First-principles data

Crystal  Symmetry  System  expt.  Method  Remark  Result
CrVO4-type FePO₄  -  -  -  revTPSS  doubtful: it includes the strain energy of another functional's geometry  energy difference ΔE with respect to the P3121 phase 13.09 meV per atom
rhombohedral W₃Ta₄  R3m, No. 160  -  -  DFT-PBEsol  -  density of states within about 0.2 eV of the Fermi energy 0.890 states/eV per atom
B3 BeS  -  -2% uniaxial strain along [001]  unstrained BeS (F-43m): band gap = 5.5 eV  PBEsol+D3(BJ)-ATM  -  theoretical band gap 2.61 eV
tetragonal Ru₇Co  P4/mmm, No. 123  +1.6% uniaxial strain along [001]  -  DFT-PBEsol  -  atomic volume 13.1 Å³ per atom
cubic Zn₄OsN₄  P-43m, No. 215  -  -  LAK  doubtful: it includes the strain energy of another functional's geometry  enthalpy of formation 0.42 eV atom⁻¹
monoclinic ordered Zr₀.₂₅Ti₀.₇₅Si₀.₇₅Ge₀.₂₅  Pm, No. 6  -  -  DFT-PBEsol  -  atomic volume 15.5 Å³ per atom
monoclinic InGaAlN₃  Cc, No. 9  +1.6% uniaxial strain along [010]  -  DFT-PBE  -  E(ε) − E(0) 2.331 meV per atom; uniaxial stress σ (positive in tension) 3.767 GPa
orthorhombic ordered NiGe₀.₅Si₀.₅  Pmc2₁, No. 26  +2% uniaxial strain along [001]  -  DFT-PBE  -  longest Si bond length in the first coordination shell 2.792 angstrom; strain averaged over the two transverse directions -0.641 %
monoclinic Y₃Sc₂InN₆  P2/m, No. 10  -  -  DFT (r2SCAN)  -  enthalpy of formation -1.68 eV atom⁻¹
SiSn  P63mc  -  -  DFT (r2SCAN)  -  harmonic mean of the directional hole effective masses 0.128 m_0; arithmetic mean of the Voigt and Reuss shear moduli 42.37 GPa; E_Hill 103.9 GPa; C11 126.3 GPa; C12 37.38 GPa
Sr2RuFeO6  P4/mmm  +0.75% uniaxial strain along [110]  -  DFT-PBEsol  -  density of states within about 0.2 eV of the Fermi energy 0.430 states/eV per atom; spin polarization P close to the Fermi level 22.34 %; maximum local spin moment 2.969 μB; E(ε) − E(0) 0.382 meV per atom; uniaxial stress σ (positive in tension) 1.349 GPa
rhombohedral AuIn₂Sn₂Sb  R3m, No. 160  +2.4% biaxial strain in the (0001) plane, other dimensions held  -  DFT-PBEsol  -  theoretical band gap 0.00 eV
trigonal BaCd₂Sb₂  P-3m1, No. 164  -  -  DFT-PBE  -  arithmetic mean of the Voigt and Reuss shear moduli 15.82 GPa; E_Hill 41.26 GPa; C11 65.56 GPa; C12 21.83 GPa; C13 20.98 GPa; C33 57.43 GPa
hexagonal ordered Sc₀.₈₇₅Ga₀.₁₂₅N  P-6m2, No. 187  -  -  DFT-PBEsol  -  harmonic mean of the directional hole effective masses 0.309 m_0
trigonal Li₁₃Al₅  P-3m1, No. 164  -  -  DFT (r2SCAN)  -  density of states within about 0.4 eV of the Fermi energy 0.342 states/eV per atom
tetragonal Ba₂ZrSnO₆  P4/mmm, No. 123  -2.4% biaxial strain in the (001) plane  -  DFT-PBEsol  -  E(ε) − E(0) 19.48 meV per atom; average in-plane normal stress (+ tensile, − compressive) -9.229 GPa
tetragonal Pt₆GaPb  P4/mmm, No. 123  +0.5% biaxial strain in the (100) plane  -  DFT (r2SCAN)  -  density of states within about 0.2 eV of the Fermi energy 0.483 states/eV per atom; E(ε) − E(0) 0.510 meV per atom; average in-plane normal stress (+ tensile, − compressive) 0.989 GPa
tetragonal CeLaCo₂Si₂  P4mm, No. 99  +1% biaxial strain in the (001) plane, other dimensions held  -  DFT-PBEsol  -  net magnetic moment μ 0.24 Bohr magnetons per atom
hcp Re  P6₃/mmc, No. 194  at 5 GPa  Re (ε, P63/mmc) at ambient pressure: melting point = 3453 K  DFT (r2SCAN)  -  density of states within about 0.2 eV of the Fermi energy 0.790 states/eV per atom; avg. Fermi velocity v_F 5.809 10⁵ m/s; melting temperature T_m 3208 K
P-AuBr  -  -  volume = 28.02 Å³/atom (diffraction)  MACE-MPA-0+D3(BJ) (machine-learned potential)  -  atomic volume 27.5 Å³ per atom
tetragonal HfVO₄  P-42₁m, No. 113  -2% biaxial strain in the (001) plane  -  MACE-MPA-0 (machine-learned potential)  -  E(ε) − E(0) 9.417 meV per atom; average in-plane normal stress (+ tensile, − compressive) -6.606 GPa
orthorhombic ordered Ge₀.₃Si₀.₇  Imm2, No. 44  +3% biaxial strain in the (001) plane  -  DFT (r2SCAN)  doubtful: the gap is so narrow that the bands may be inverted  electron effective mass 0.27 m_0
tetragonal CoPtAl₂  P4/mmm, No. 123  +2% biaxial strain in the (001) plane  -  RPBE  -  density of states within about 0.2 eV of the Fermi energy 0.341 states/eV per atom; avg. Fermi velocity v_F 6.598 10⁵ m/s; spin polarization P close to the Fermi level 31.10 %; maximum local spin moment 0.761 μB
cubic perovskite BaSnO₃  -  -0.5% uniaxial strain along [001]  unstrained BaSnO3 (Pm-3m): volume = 13.87 Å³/atom (diffraction)  PET-OMat-S (machine-learned potential)  -  atomic volume 14.7 Å³ per atom